Simulation summary

Sn2Ge3Si3 (space group P3m1, trigonal) by HSE06 hybrid DFT (remark: doubtful: the step to a band edge, which was taken from another method's bands, may not hold here) => calculated gap between filled and empty levels 0.000 eV
rutile-type silicon dioxide, (100) surface, 8.4-Å-thick slab by non-SCC DFTB (tight binding) => surface energy 0.9 J/m² [lab value: SiO2 (phase not stated): mean surface energy 0.287 J/m² (surface free energy in vacuo)]
Ba2LaNbO6 (space group C2/m, monoclinic), (010) surface, 6.1-Å-thick slab by DFT (PBE) => mean distance to the nearest neighbour 2.146 Å, distance between the film's outermost nuclei 4.992 Å, shortest distance between two atoms 1.842 Å
CdZnTe2 (space group Cm, monoclinic), (010) surface, 11.1-Å-thick slab by r2SCAN meta-GGA => electron affinity 3.5 eV
SrCuP (space group P63/mmc, hexagonal), neutral native Cu interstitial (Cu_i), supercell size: 24 atoms, reference: pure elements by PET-OMat-S (machine-learned potential) (remark: doubtful) => formation energy 2.4 eV
TiCu (space group P4/mmm, tetragonal), (110) surface, 5.6-Å-thick slab by DFT (PBE) (remark: doubtful: it includes the strain energy of another functional's geometry) => surface energy 1.6 J/m²
rosiaite (lead metaantimonate), Sn substituting for Sb (Sn_Sb), sublattice concentration 1/12 by r2SCAN meta-GGA (remark: doubtful) => substitution energy 0.9 eV
elemental silver (space group R-3m, rhombohedral), (0001) surface, 7.0-Å-thick slab by revPBE (remark: doubtful) => density of states within about 0.2 eV of the Fermi level 0.303 states/eV per atom
Pb3C2Ge (space group P3m1, trigonal), (11-20) surface, 8.0-Å-thick slab by DFT (PBE) => mean distance to the nearest neighbour 2.319 Å, distance between the film's outermost nuclei 6.633 Å, shortest distance between two atoms 2.222 Å
full-Heusler FeCo2Ge, (110) surface, 4.0-Å-thick slab by DFT (PBE) => net magnetic moment 1.3 μB per atom
Sb2S3 (space group Pnma), P substituting for S (2-fold site), 4.17% P by r2SCAN+rVV10 => net spin moment of the cell 1 μB, largest spin moment on one atom 0.262 μB
full-Heusler Ni2MnSb, Li substituting for Ni (Li_Ni), x_Li = 25% by DFT (PBE) => lattice constant a 6.123 Å, mean distance from the doped site to its 8 nearest neighbours 2.677 Å, change in volume per atom 2.831 %
WRuO4 (space group Cmmm, orthorhombic), (010) surface, 3.4-Å-thick slab by PW91 => density of states within about 0.2 eV of the Fermi level 1.225 states/eV per atom
beta-indium monoselenide, 2D form, 1L by PBE+D3(BJ) => formation energy -0.4 eV per atom
Heusler MnRh2Sn (space group Fm-3m), (110) surface, 6.6 Å film by DFT (PBEsol) => net magnetic moment 1.1 μB per atom
BaTlSiH (space group P3m1, trigonal), (11-20) surface, 11.3-Å-thick slab by DFT (PBEsol) => electron affinity 3.4 eV
Sb2SeTe2 (space group Pm, monoclinic) by MACE-MPA-0+D3(BJ) (machine-learned potential) => volume 30 Å³ per atom [lab value: Sb2SeTe2 (R-3m): volume 30.32 Å³/atom (302 K, diffraction)]
PtPd, (100)-oriented film, slab thickness ca. 9 Å, Miller indices {111} referred to the underlying cubic lattice by DFT (PBE) => work function 5.5 eV
Mg2Cd2HgTeSe4 (space group C2), (100) surface, 19.4 Å film by r2SCAN meta-GGA (remark: doubtful: the cells may differ in a second way, such as a distortion that only some of them made, so their differences needn't come from the stated change) => shortest distance between two atoms 2.414 Å
GaAlAsP (space group Cm), (010) surface, 5.9 Å film by HSE06@PBE => electron affinity 4.7 eV
VNbO4 (space group P-421m, tetragonal) by MACE-MPA-0 (machine-learned potential) => shear modulus (Hill average) 80.15 GPa, Young's modulus (Hill average) 210.2 GPa, elastic constant C11 235.5 GPa, elastic constant C12 154.5 GPa, elastic constant C13 139.0 GPa, elastic constant C33 356.4 GPa
Ga2AlAs2Sb (space group Imm2, orthorhombic) by PET-OMAD-S (machine-learned potential) => shear modulus (Hill average) 32.98 GPa, Young's modulus (Hill average) 83.19 GPa
Ti3ZrO8 (space group P-42m, tetragonal) by DFT (PBEsol) => mean electronic relative permittivity 7.289, long-wavelength refractive index (mean over directions) 2.700, birefringence (extraordinary less ordinary index) -0.326
MgNi2P (space group Pnma, orthorhombic), (100) surface, 12.8-Å-thick slab by MACE-MPA-0 (machine-learned potential) => surface energy 1.5 J/m²
Mg2ZnO3 (space group P21/m, monoclinic), neutral vacant Zn site (Va_Zn), supercell size: 24 atoms, reference: pure elements by optB88-vdW (remark: doubtful: it includes the strain energy of another functional's geometry) => formation energy 5.6 eV
Hf2ZrS6 (space group C2/m, monoclinic), 2D form, 1L by PBE+D3(BJ) => mean distance to the nearest neighbour 2.546 Å, height between the outermost atoms 2.918 Å, lattice constant a 3.629 Å, lattice constant b 18.85 Å
ZrCuSiAs (space group P4/nmm, tetragonal), (100) surface, 5.5-Å-thick slab by DFT (PBE) (remark: doubtful: the k-mesh, or the interpolation on it, may be too coarse) => density of states within about 0.2 eV of the Fermi level 0.606 states/eV per atom
TiSnS4, 2D form by DFT (PBE) => lattice constant a 3.558 Å, lattice constant b 6.305 Å, mean distance to the nearest neighbour 2.486 Å, height between the outermost atoms 2.901 Å, mean distance from Ti to its 6 nearest neighbours 2.470 Å
CSi2 (space group Imma), (110) surface, 3.8 Å film by DFT (PBE) (remark: doubtful: it includes the strain energy of another functional's geometry) => surface energy 1.2 J/m²
cubic perovskite potassium tantalum oxide by HSE06@PBE (remark: doubtful: the result may have an error that comes from the set-up or the analysis) => calculated band gap 4.0 eV [lab value: band gap 3.5 eV (powder, diffuse reflectance)]
Ca2AsBr (space group P3m1) by DFT (PBEsol) => volume 31 Å³ per atom
ZnCdC2O6 (space group R-3) by PET-OMat-S (machine-learned potential) => energy of mixing from CdCO3 and ZnCO3 in the R-3c structure 0.212 meV/atom